Computed values

Task: estimate the GGA-PBE result for Dy3NiPd2Sn3 in P-62m (remark: 4f moments left out).
Answer: net magnetization 0.00 Bohr magnetons per atom

Task: estimate the HSE result for Li3SbS4 in I-43m.
Answer: calculated smallest direct gap 3.06 eV, density ρ 2.82 g/cm³ and formation energy ΔEcp relative to the most competing phases 167 meV atom⁻¹

Q: What does r²SCAN give for NpSeS in Cmcm?
A: The total density of states (TDOS) at EF is 0.634 per eV per atom.

Task: estimate the r²SCAN result for LaZrSbO₆ in P312.
Answer: density ρ 5.69 g/cm³, formation energy ΔEcp relative to the most competing phases 50 meV atom⁻¹ and cohesion energy 6.16 eV/atom

Task: estimate the r²SCAN result for ZrNi4In in F-43m.
Answer: net magnetization 0.04 Bohr magnetons per atom

Q: What does r²SCAN give for VCrNiGa in F4̄3m?
A: The highest magnetic moment on any atom is 2.11 μB, the net magnetization is 0.00 T and the absolute value of the spin polarization at EF is 87 %.

Q: What does r²SCAN give for Cs₂Ba₃GeCl₄ in Immm?
A: The r2SCAN electronic dielectric constant is 7.90.

Q: What does r²SCAN give for BaY₂NiO₅ in Immm?
A: The highest magnetic moment on any atom is 1.54 μB, the net magnetization is 0.00 T and the energy gain of the FM state over the most stable alternative spin configuration is -87 meV per magnetic atom.

Task: estimate the GGA-PBE result for Ti₂VB₆ in P6/mmm.
Answer: cell volume per atom 8.3 A^3/atom

Q: What does isotropic Eliashberg theory in PBEsol give for CaMg in Pm3̄m?
A: The isotropic Eliashberg Tc is 0.0 K.

Q: What does r2SCAN with spin-orbit coupling in second variation give for KMnMoF6 in Pmmm?
A: The magnetocrystalline anisotropy constant K (r2SCAN) is 0.75 MJ/m³, the magnetocrystalline anisotropy energy per magnetic atom (r2SCAN) is 0.339 meV and the orbital magnetic moment of the most magnetic atom (r2SCAN) is -0.001 μB.

Task: estimate the GGA-PBE result for CeScS₂ in R3̄m.
Answer: formation energy -1.96 eV/atom

Task: estimate the GGA-PBE result for TaSe₂ (tantalum diselenide) in P6₃22.
Answer: cell volume per atom 24.1 A^3/atom
In the lab, TaSe2 (P63/mmc) shows a volume of 21.67 Å³/atom (diffraction).

Task: estimate the HSE result for RbKGe2Cl6 in Pm.
Answer: calculated smallest direct gap 4.57 eV

Task: estimate the PBEsol+DMFT at 600 K, paramagnetic result for cubic strontium cobaltite (double counting: following, kelvin: 600).
Answer: charge gap of the paramagnetic DMFT solution 0.0 eV, largest long-time local moment (z component, paramagnetic DMFT) 2.1 μB and max. local √⟨m_z²⟩ (DMFT) 2.44 μB

Q: What does PBE force theorem give for MnRhGe in Ima2 (transition: Curie)?
A: The Curie-Weiss temperature ΘCW from force-theorem exchange parameters is 778 K, the width of the magnon spectrum from force-theorem calculations is 176 meV and the spin-wave stiffness constant (magnetic force theorem) is 172 meV Å².
As measured, MnRhGe (C22 type, P-62m) has a Curie-Weiss temperature of 675 K.

Task: estimate the r2SCANh result for CsAgTeO₃ in P1.
Answer: formation energy -1.08 eV/atom

Task: estimate the r2SCAN+U result for MgCrO4 in I-4.
Answer: formation energy -2.10 eV/atom
In the lab, MgCrO4 (phase not stated) shows a formation enthalpy of -321.1 kcal/mol (298 K).

Task: estimate the r²SCAN result for KMnCl3 in Pnma.
Answer: highest magnetic moment on any atom 4.41 μB, net magnetization 0.00 T and energy gain of the FM state over the most stable alternative spin configuration -58 meV per magnetic atom
In experiments on it, the ordered moment is 3.78 μB (orthorhombic, for Mn, 1.4 K).

Task: estimate the r2SCAN+rVV10 result for LiBiO₂ in Fdd2.
Answer: density ρ 7.58 g/cm³, formation energy ΔEcp relative to the most competing phases 145 meV atom⁻¹ and cohesion energy 3.94 eV/atom

Q: What does r2SCAN+rVV10 give for RbGeH₃ (germylrubidium) in R3m?
A: The density ρ is 3.07 g/cm³, the formation energy ΔEcp relative to the most competing phases is 35 meV atom⁻¹ and the cohesion energy is 2.55 eV/atom.

Task: estimate the r²SCAN result for Os7Ir5 in R-3.
Answer: cell volume per atom 14.1 A^3/atom

Q: What does r²SCAN give for Li3Cu4NiO8 in C2/m?
A: The density ρ is 5.31 g/cm³, the formation energy ΔEcp relative to the most competing phases is 54 meV atom⁻¹, the cohesion energy is 4.16 eV/atom and the total density of states (TDOS) at EF is 0.13 per eV per atom.

Q: What does an independent-particle absorption spectrum (r2SCAN+rVV10, shifted to HSE06's gap) give for NaAs₂F₇ in Imm2 (gap: HSE06, wavelength: 589, thickness: 500)?
A: The calculated absorption onset offset E_onset − Eg is 0.44 eV, the variation of the optical absorption onset with polarisation is 0.20 eV, the absorption coefficient at 589 nm is 0.00 per μm, the theoretical maximum solar cell efficiency for a film 500 nm thick is 0.0 %, the index of refraction at 589 nm is 1.61 and the birefringence value (Δn) at λ = 589 nm is 0.151.

Q: What does r²SCAN give for orthorhombic iridium monosilicide?
A: The modulus of rigidity is 95 GPa and the Young's modulus is 250 GPa.

Q: What does r²SCAN give for TcGa₂Ge in Pmn2₁?
A: The calculated band gap is 0.39 eV.

Task: estimate the r2SCAN+U result for KZrVF₆ in F4̄3m.
Answer: highest magnetic moment on any atom 2.25 μB and net magnetization 0.00 T

Task: estimate the r²SCAN result for Gd₂TeS₂ in Immm.
Answer: calculated band gap 2.16 eV

Task: estimate the G0W0 with the Bethe-Salpeter equation (from r2SCAN) result for H₂SiO₂ in R3̄m.
Answer: calculated optical band gap (G0W0-BSE) 8.92 eV, lowest G₀W₀-BSE excitation energy at Q = 0 8.96 eV and calculated exciton binding energy included in the optical gap 2.09 eV

Q: What does r2SCAN+rVV10 fit to orders, mean field give for CoRh₂Se₄ in Fd3̄m (transition: Néel)?
A: The mean-field T_N from exchange constants fitted to magnetic orderings is 506 K.

Q: What does r²SCAN give for Rb₄NiO₂I₃ in P1̄?
A: The formation energy is -1.50 eV/atom.

Q: What does r2SCAN+U give for MgVO₃ in Cc?
A: The cell volume per atom is 9.9 A^3/atom.
Measurements on MgVO3 (Cmmm) find a volume of 13.88 Å³/atom (diffraction).